Computed values

compound & space group & case & method & remark & result & lab value \\
\hline
Sn4GeSiO8 & P3m1 & - & PBE & - & formation energy -1.37 eV/atom & - \\
PbGeC14 & Imm2 & - & PET-MAD-S 1.6 (machine-learned potential) & without LO-TO splitting & highest zone-center phonon 1207 cm-1 & - \\
Ni2FeMn & Pmmm & - & PBEsol & not the ground state & formation energy 0.01 eV/atom & - \\
defect chalcopyrite cadmium indium telluride & I-4 & +1.6% [001] uniaxial strain & SevenNet-l3i5 (machine-learned potential) & - & volume 37.6 Å³/atom & unstrained CdIn2Te4 (I-4): volume = 34.10 Å³/atom (diffraction) \\
HgS & P3121 & - & PBEsol & doubtful & density of states within about 0.4 eV of the Fermi level 0.309 states/eV per atom & - \\
SnNiCuPd & Pmn21 & - & LDA & - & density of states within about 0.2 eV of the Fermi level 0.477 states/eV per atom & - \\
AlScLa2O6 & P4/mmm & - & mBJ & doubtful & hole mass (harmonic mean over directions) 0.869 m_e & - \\
GaInS2 & P4/mmm & - & PET-MAD-S 1.6 (machine-learned potential) & - & volume 20.2 Å³/atom & - \\
AuAlTeSe & Pmm2 & at 8 GPa & PBE+D3(BJ) & - & longest distance from Te to its first shell of neighbours 2.744 Å; change in volume -13.25 % & - \\
Ge2ZrTiO6 & Amm2 & - & SCAN & doubtful & electron effective mass 1.84 m_e & - \\
Ba2PbRuO6 & C2/m & - & PBEsol & - & computed band gap 0.00 eV & - \\
SrCaLi2H6 & P4/mmm & - & PET-OMat-S (machine-learned potential) & - & volume 10.3 Å³/atom & - \\
Co9NbTaTi & P4mm & biaxial ε_∥ = +1.6%, (001) plane & PBEsol & - & strain normal to the (001) plane -1.581 % & - \\
Sn5Ge11 & Pmm2 & +1.5% biaxial strain in the (010) plane & GFN1-xTB (tight binding) & - & volume 27.0 Å³/atom & - \\
LaBiRu2O6 & R32 & at 7.5 GPa & PBEsol & - & lattice constant a 5.698 Å; lattice constant c 12.37 Å; density 9.251 g/cm³; mean distance to the nearest neighbour 2.072 Å; mean distance from the Ru site to its 6 nearest neighbours 2.012 Å & - \\
CuAgO & Cmme & - & PBEsol & - & volume 14.6 Å³/atom & - \\